Calculated properties

[r2SCAN] Ge(TeO₃)₂ (space group #14): volume = 15.3 A^3/atom; vs experimental value: volume = 14.81 Å³/atom (293 K, diffraction)
[r2SCAN] MgMo on a-Al₂O₃ (remark: a learned potential made the glass): vacuum work function of the separated metal slab = 3.39 eV, work of adhesion Wad for rigid separation = 1.57 J/m^2
[r²SCAN+rVV10 with HSE06 band edges] film of fcc cobalt(100) on aluminum nitride (101̄0) (remark: this method failed a lab check: a barrier's change between two metals on one substrate): n-type SBH = 2.91 eV, p-type SBH = 2.74 eV
[r²SCAN+rVV10] indium(101) on top of aluminum diboride (0001): work of separation (WoS) = 1.59 J/m^2, shortest interatomic distance across the interface = 2.49 Å, interfacial contact potential = -2.14 eV
[r²SCAN+rVV10] iridium oxide (100) on top of KPrS₂(101̄4): shortest interatomic distance across the interface = 2.22 Å, interfacial dipole energy = 2.42 eV
[r²SCAN+rVV10] nickel monoaluminide (110) on top of orthorhombic barium titanate (010) (remark: this method failed a lab check: work of separation): work of separation (WoS) = 1.30 J/m^2
[r²SCAN+rVV10 with HSE06 band edges] film of CdZnTe₂(100) [zincblende (110)] on hexagonal cadmium sulfide (101̄0): valence band step from the substrate to the film = 0.935 eV, conduction band step from the substrate to the film = 0.273 eV
[r²SCAN+rVV10 with HSE06 band edges] film of lanthanum tristannide (110) on rhombohedral barium titanate (112̄0) (remark: this method failed a lab check: a barrier's change between two metals on one substrate): n-type SBH = 0.216 eV, p-type SBH = 3.45 eV